First-principles data

When B1 S1 Zr2 in R-3m is calculated with r2SCAN, the formation energy is -1.4 eV/atom.

We ran r2SCAN on Al3 B1 Cs4 O16 Ti4 in I-42m and found that its shear modulus is 37 GPa and its Young's modulus is 99 GPa.

When the (001) As2 I12 Mg3 surface in P2/m is calculated with r2SCAN, the surface energy is 0.0 J/m2.

When Ge1 Se4 Zn2 in I-42m (temperature: 900, bands: hse06, carriers: electrons, doping: 19) is calculated with AMSET without the carriers' screening of phonons (r2SCAN's bands fitted to HSE06's, with spin-orbit coupling), the Seebeck coefficient with 10¹⁹ electrons per cm³ at 900 K by AMSET is -408 μV/K, the peak power factor with electrons at 900 K by AMSET is 7.5 μW/(cm K²), the peak power factor with electrons at 900 K by AMSET along the best axis is 10.2 μW/(cm K²), the ratio of the best axis's peak power factor with electrons at 900 K by AMSET to the worst axis's at that doping is 4.5 and the peak figure of merit with electrons at 900 K for an assumed lattice is 0.51.

When Ag1 O3 Sr2 in Cmcm is calculated with r2SCAN+rVV10, the formation energy is -2.2 eV/atom.

We ran r2SCAN on the (0001) Na1 Pb5 Pd3 surface in P6/mmm and found that its surface energy is 0.2 J/m2.

When CoIr2SeS3 in R-3m is calculated with r2SCAN+rVV10, the volume is 18 Å³/atom.

When Be1 Cu2 Ge1 S4 in I-42m is calculated with perturbation theory (r2SCAN), the electronic permittivity, as AMSET was given it is 7.9.

We ran r2SCAN on SmTiN2 in Pmmn and found that its formation energy is -1.7 eV/atom.

We ran r2SCAN on Ge3 P4 in I-42m and found that its density is 3.93 g/cm³, its energy above competing phases is 47 meV/atom and its cohesive energy is 3.57 eV/atom.

We ran r2SCAN+U on the (010) Ag3 Bi2 Na1 Ni4 O24 V6 surface in P-1 (remark: perhaps lowered by a distortion) and found that its surface energy is 0.6 J/m2.

When Fe1 K2 O3 in Pbcn is calculated with r2SCAN+U, the largest atomic moment is 3.12 μB, the magnetisation is 0.00 T and the lead of parallel spins over the best other order is -62 meV per magnetic atom.

When ordered W0.5Mo0.5S2 in P-6m2 is calculated with HSE06+D3, the calculated least direct gap is 2.04 eV, the calculated band gap with spin-orbit coupling is 1.27 eV, the density is 6.70 g/cm³ and the energy above competing phases is 9 meV/atom. Experimentally, W0.5Mo0.5S2 (alloy, P63/mmc) has a smallest direct gap of 1.92 eV (80 K, reflectance) and a band gap of 1.4 eV (photoluminescence at ambient conditions).

When Ge2 O7 Pb2 Sr1 in R-3c (temperature: 300) is calculated with Boltzmann equation in r2SCAN, the mean width of the phonons, as a share of their frequency, in r2SCAN at 300 K is 12.2 %.

When CoZn in P4/mmm (double counting: fixed, bands: r2scan, kelvin: 600) is calculated with r2SCAN+DMFT at 600 K with a fixed double counting, the resistivity's change with a tenth of the assumed scattering rate is 40 % and the paramagnet's electronic thermal conductivity at 600 K by DMFT is 31.2 W/(m K).

When Au3 H1 P4 Si4 in R3m is calculated with r2SCAN, the volume is 20 Å³/atom.